Q: What does DFT-r2SCAN give for orthorhombic Pt2ZrY (#31)?
A: The volume per atom is 20.6 Å³ per atom.

Task: estimate the HSEsol result for tetragonal Zn4AsPI2 (#82).
Answer: volume per atom 25.9 Å³ per atom

Q: What does DFT-r2SCAN give for orthorhombic Hf2BaO5 (#65)?
A: The volume per atom is 14.1 Å³ per atom.

Task: estimate the DFT-PBE result for hexagonal HfTb2B6 (#191).
Answer: volume per atom 11.4 Å³ per atom

Task: estimate the DFT-r2SCAN result for TlFe4Te5 (C2/m).
Answer: volume per atom 31.8 Å³ per atom

Q: What does r2SCAN+rVV10 give for tetragonal HgW2As (#129)?
A: The volume per atom is 18.9 Å³ per atom.

Q: What does DFT-r2SCAN give for TlBF4 (F-43m)?
A: The volume per atom is 18.2 Å³ per atom.
Experimentally, TlBF4 (Pnma) has a volume of 16.17 Å³/atom (diffraction).

Q: What does r2SCAN+U give for orthorhombic NiCsO2 (#33)?
A: The volume per atom is 17.7 Å³ per atom.

Q: What does DFT-r2SCAN give for tetragonal Fe2HgS4 (#121)?
A: The volume per atom is 22.1 Å³ per atom.

Q: What does DFT-r2SCAN give for tetragonal La2CsBr4Cl (#140)?
A: The volume per atom is 33.8 Å³ per atom.

Task: estimate the r2SCAN+U result for monoclinic CoBeTe2O6 (#4).
Answer: volume per atom 13.5 Å³ per atom

Task: estimate the DFT-r2SCAN result for Gd3Ag2AuAl3 (P-62m).
Answer: volume per atom 21.5 Å³ per atom

Q: What does DFT-r2SCAN give for rhombohedral chromium(III) chloride?
A: The volume per atom is 23.5 Å³ per atom.
In the lab, CrCl3 (P3212) shows a volume of 22.60 Å³/atom (diffraction).

Q: What does DFT-r2SCAN give for MgBe2Nb2S6 (Pm)?
A: The volume per atom is 16.8 Å³ per atom.

Task: estimate the DFT-r2SCAN result for rhombohedral erbium oxyfluoride.
Answer: volume per atom 12.6 Å³ per atom

Task: estimate the DFT-r2SCAN result for tetragonal Fe2RbO4 (#82).
Answer: volume per atom 17.4 Å³ per atom